Simulation summary

trigonal ordered In0.5Al0.5P (space group P3m1), biaxial ε_∥ = -1.5%, (0001) plane by GFN1-xTB (tight binding) => volume 23.3 Å³ per atom
tetragonal BaSr2SnN (space group P4/mmm) by DFT (LDA) => volume 28.0 Å³ per atom
monoclinic Ag2B2Te2SSe (space group C2) by PET-OMat-S (machine-learned potential) => volume 21.0 Å³ per atom
rhombohedral Ta2CoAl3 (space group R-3m), uniaxial strain ∥ [11-20]: +1% by WC => volume 14.6 Å³ per atom
AgCuAl2Se4 (space group I-42m) by vdW-DF-cx => volume 23.3 Å³ per atom
LaCuPb (space group P63mc) by PET-OMAD-S (machine-learned potential) => volume 24.4 Å³ per atom
rhombohedral cadmium(II) telluride (space group R3m) by DFT-HSE06 => volume 35.4 Å³ per atom; vs lab value: CdTe (F-43m): volume 34.01 Å³/atom (diffraction)
Eu2CdBi2 (space group Cmc21) by DFT-r2SCAN => volume 33.5 Å³ per atom